TiZrSi$_4$ [C2/m, No. 12], superlattice with 2/2 periodicity by vdW-DF2 -> density of electronic states g(E) within roughly 0.4 eV on either side of the Fermi level 0.298 states/eV per atom
Sr3Pb3Sn2O2 [R-3m], 2 + 2 superlattice by r2SCAN -> density of electronic states g(E) within roughly 0.4 eV on either side of the Fermi level 0.272 states/eV per atom
YCu2Ni2In [P-4m2], 2 + 2 superlattice by r2SCAN -> density of electronic states g(E) within roughly 0.4 eV on either side of the Fermi level 0.632 states/eV per atom
Er$_2$B$_3$C$_2$ [Cmmm, No. 65] by r2SCAN -> density of electronic states g(E) within roughly 0.4 eV on either side of the Fermi level 0.345 states/eV per atom, spin polarization P close to the Fermi level -22.80 %, maximum site-projected spin moment 2.952 μB
CoRuSc$_4$ [I422, No. 97] by rVV10 -> density of electronic states g(E) within roughly 0.4 eV on either side of the Fermi level 1.044 states/eV per atom
CrMnTi$_4$ [Cmme, No. 67], superlattice with 2/2 periodicity by PBEsol -> density of electronic states g(E) within roughly 0.4 eV on either side of the Fermi level 1.488 states/eV per atom, spin polarization P close to the Fermi level -4.49 %, maximum site-projected spin moment 0.560 μB
platinum digermanide [Fm$\bar{3}$m, No. 225] by PBEsol -> density of electronic states g(E) within roughly 0.4 eV on either side of the Fermi level 0.435 states/eV per atom
MnP-type iridium monosilicide by SCAN -> density of electronic states g(E) within roughly 0.4 eV on either side of the Fermi level 0.378 states/eV per atom
Mn$_4$ZrLa [F$\bar{4}$3m, No. 216], superlattice with 1/1 periodicity by LDA -> density of electronic states g(E) within roughly 0.4 eV on either side of the Fermi level 1.454 states/eV per atom, spin polarization P close to the Fermi level 14.61 %, maximum site-projected spin moment 1.072 μB
cobalt [Fm$\bar{3}$m, No. 225] by PBEsol+SOC -> density of electronic states g(E) within roughly 0.4 eV on either side of the Fermi level 1.140 states/eV per atom, maximum site-projected spin moment 1.624 μB, magnitude of the largest atomic orbital magnetic moment 0.068 μB [measured: Co (cubic close-packed (fcc), nanocrystalline, Fm-3m): ordered moment = 1.8 μB (film, 21.6 nm, for Co, 300 K, SQUID magnetometry)]
IrGaV$_6$ [Pm$\bar{3}$, No. 200], superlattice with 1/1 periodicity by PBEsol -> density of electronic states g(E) within roughly 0.4 eV on either side of the Fermi level 0.979 states/eV per atom
NbTi [Pmmn, No. 59] by LDA -> density of electronic states g(E) within roughly 0.4 eV on either side of the Fermi level 1.683 states/eV per atom
ZnFe$_4$Ta [F$\bar{4}$3m, No. 216] by LDA -> density of electronic states g(E) within roughly 0.4 eV on either side of the Fermi level 0.932 states/eV per atom, spin polarization P close to the Fermi level -14.67 %, Voigt–Reuss–Hill shear modulus 105.7 GPa, VRH Young's modulus 276.4 GPa, C$_{11}$ 367.4 GPa, C$_{12}$ 176.6 GPa
WCrZn$_2$N$_4$ [P3m1, No. 156], superlattice with 1/1 periodicity by WC -> density of electronic states g(E) within roughly 0.4 eV on either side of the Fermi level 0.128 states/eV per atom
NiIrCr [P2$_1$/m, No. 11] by MVS -> density of electronic states g(E) within roughly 0.4 eV on either side of the Fermi level 0.875 states/eV per atom
ReWTe4 [P-3m1], 2 + 2 superlattice by TASK -> density of electronic states g(E) within roughly 0.4 eV on either side of the Fermi level 0.227 states/eV per atom, spin polarization P close to the Fermi level 70.23 %, maximum site-projected spin moment 1.200 μB
V$_4$W [I4/m, No. 87] by MS2 -> density of electronic states g(E) within roughly 0.4 eV on either side of the Fermi level 1.403 states/eV per atom
AlZnAu$_2$Sc$_4$ [R$\bar{3}$m, No. 166] by PBEsol -> density of electronic states g(E) within roughly 0.4 eV on either side of the Fermi level 0.904 states/eV per atom
Hf$_2$Ge [I4/mcm, No. 140] by r2SCAN (remark: doubtful) -> density of electronic states g(E) within roughly 0.4 eV on either side of the Fermi level 0.373 states/eV per atom
CuIrRuNb [Pmmm, No. 47] by PBEsol -> density of electronic states g(E) within roughly 0.4 eV on either side of the Fermi level 0.751 states/eV per atom
SrCaMg4In2O2 [P4/mmm], 1 + 1 superlattice by AM05 -> density of electronic states g(E) within roughly 0.4 eV on either side of the Fermi level 0.335 states/eV per atom
Ti4Ag [I4/mmm] by HSEsol -> density of electronic states g(E) within roughly 0.4 eV on either side of the Fermi level 0.790 states/eV per atom
Zr2Pd4ZnGa [P-6m2], superlattice period 2 + 2 by MVS -> density of electronic states g(E) within roughly 0.4 eV on either side of the Fermi level 0.574 states/eV per atom
NbSeS [P3m1, No. 156], superlattice with 2/2 periodicity by r2SCAN -> density of electronic states g(E) within roughly 0.4 eV on either side of the Fermi level 0.530 states/eV per atom